Calculated properties

tarapacaite (dipotassium chromate) | PBE0 (remark: of the electrons alone, at long wavelengths) | optical index n 1.59 | birefringence Δn 0.0166 [experiment: refractive index 1.722 (tarapacaite, α, orthorhombic, single crystal, at 589 nm)]
green phase BaSm$_{2}$CuO$_{5}$, geometry: r2SCAN+U | HSE06 (remark: on the structure from r²SCAN+U, of the electrons alone, at long wavelengths) | optical index n 2.08 | birefringence Δn 0.0650
tetragonal spinel lithium zinc niobate | r²SCAN0 (remark: of the electrons alone, at long wavelengths) | optical index n 1.94 | birefringence Δn 0.0299
scandium(III) fluoride [Pm-3m] | PBE+D3 (remark: of the electrons alone, at long wavelengths) | optical index n 1.49 | birefringence Δn 0.000 [experiment: refractive index 1.4 (single crystal, refractometry at 589 nm)]
chalcopyrite-type zinc silicon diphosphide | HSE06+D3 (remark: of the electrons alone, at long wavelengths) | optical index n 2.97 | birefringence Δn 0.00534 [experiment: refractive index 3.06 (at 900 nm, in the basal plane, 300 K), size of the birefringence 0.0065 (at 2066 nm, 77 K)]
rock salt potassium iodide | PBE+D3 (remark: of the electrons alone, at long wavelengths) | optical index n 1.71 | birefringence Δn 0.000 [experiment: refractive index 1.6666 (B1, at 589 nm)]
RbCoF3 [Pm-3m], on the r2SCAN+U structure | r²SCAN+U with independent particles and G0W0's gap, at 589 nm | optical index n 1.53 | birefringence Δn 0.00112 [experiment: refractive index 1.511 (at 589 nm)]
chalcopyrite AgGaS2 [I-42d] | revPBE (remark: of the electrons alone, at long wavelengths) | optical index n 2.65 | birefringence Δn 0.0366 [experiment: refractive index 2.4 (chalcopyrite), size of the birefringence 0.053 (single crystal, negative uniaxial)]